{"formula": "ordered Ge₀.₂Si₀.₈", "sg": "R3̄m", "case": "ε_biax = -1% in the (0001) plane", "xc": "GFN1-xTB (tight binding)", "theoretical E_gap [eV]": 0.36, "experimental value": "Ge0.2Si0.8 (alloy, amorphous): optical gap 1.62 eV (film, hydrogenated (a-Si1-xGex:H), glow discharge)"}
{"formula": "GeSnO₃", "sg": "Amm2", "xc": "HSE06@PBE", "theoretical E_gap [eV]": 2.04}
{"formula": "AlB₅N₆", "sg": "P6̄2m", "case": "-4.5% axial strain along [11̄00] at fixed cross-section", "xc": "PBE+D3", "theoretical E_gap [eV]": 3.77}
{"formula": "SrSi₆N₈", "sg": "Imm2", "xc": "PBE0@PBE", "theoretical E_gap [eV]": 5.18, "experimental value": "band gap 3.6 eV (powder, diffuse reflectance edge)"}
{"formula": "half-Heusler YNiBi", "case": "ε_biax = -3% in the (001) plane", "xc": "r2SCAN+rVV10", "theoretical E_gap [eV]": 0.22}
{"formula": "lithium tantalum oxide Li₇TaO₆", "sg": "R3", "case": "-1.5% [11̄00] uniaxial strain", "xc": "HSE06@PBE", "theoretical E_gap [eV]": 6.39}
{"formula": "ordered Ba₀.₅Ca₀.₅NbO₃", "sg": "P4/mmm", "case": "P = 10 GPa", "xc": "DFT (LDA)", "theoretical E_gap [eV]": 0.00}
{"formula": "ordered Mg₀.₅Hg₀.₅Se", "sg": "Pm", "case": "+1% (001) biaxial strain, out-of-plane dimension fixed", "xc": "HSE06@PBE", "theoretical E_gap [eV]": 1.29}
{"formula": "BaAl2SnO6", "sg": "R3", "xc": "PBE0@PBE", "theoretical E_gap [eV]": 4.04}
{"formula": "B1 PbSe", "case": "P = 1 GPa", "xc": "vdW-DF2", "theoretical E_gap [eV]": 0.76, "experimental value": "PbSe (Fm-3m) at ambient pressure: band gap 0.28 eV (direct)"}
{"formula": "barium strontium chromium oxide BaSrCrO₃", "sg": "Imm2", "xc": "DFT-PBEsol", "remark": "not the ground state", "theoretical E_gap [eV]": 0.00}
{"formula": "calcium zinc oxide CaZn₂O₃", "sg": "P3m1", "xc": "DFT (LDA)", "theoretical E_gap [eV]": 1.03}
{"formula": "manganese oxide MnO₂", "sg": "P4₂nm", "case": "+2% (001) biaxial strain, out-of-plane dimension fixed", "xc": "DFT-PBE", "theoretical E_gap [eV]": 0.44, "experimental value": "unstrained MnO2 (β, P42/mnm): band gap 0.26 eV"}
{"formula": "SiO₂", "sg": "Pna2₁", "case": "+2.4% [010] uniaxial strain", "xc": "AM05", "theoretical E_gap [eV]": 6.10, "experimental value": "unstrained SiO2 (amorphous, fused silica): band gap 8.9 eV"}
{"formula": "Al₂BN₃", "sg": "P6₃mc", "case": "P = 12 GPa", "xc": "HSE06@PBE", "theoretical E_gap [eV]": 5.82}
{"formula": "TiSiC₂", "sg": "P4̄m2", "xc": "DFT-HSE06", "theoretical E_gap [eV]": 1.62}